First-principles data

formula  space group  functional  remark  result  measured
NiGeO₃  No. 161  GGA-PBEsol  not the ground state  shear modulus (VRH average) 108.1 GPa; VRH-averaged elastic modulus E 277.8 GPa; single-crystal elastic constant C11 379.1 GPa; single-crystal elastic constant C12 159.9 GPa; single-crystal elastic constant C13 138.8 GPa; single-crystal elastic constant C33 316.9 GPa  -
marcasite iron(II) disulfide  -  WC  -  average volume per atom 13.2 A^3/atom  volume = 13.61 Å³/atom (diffraction)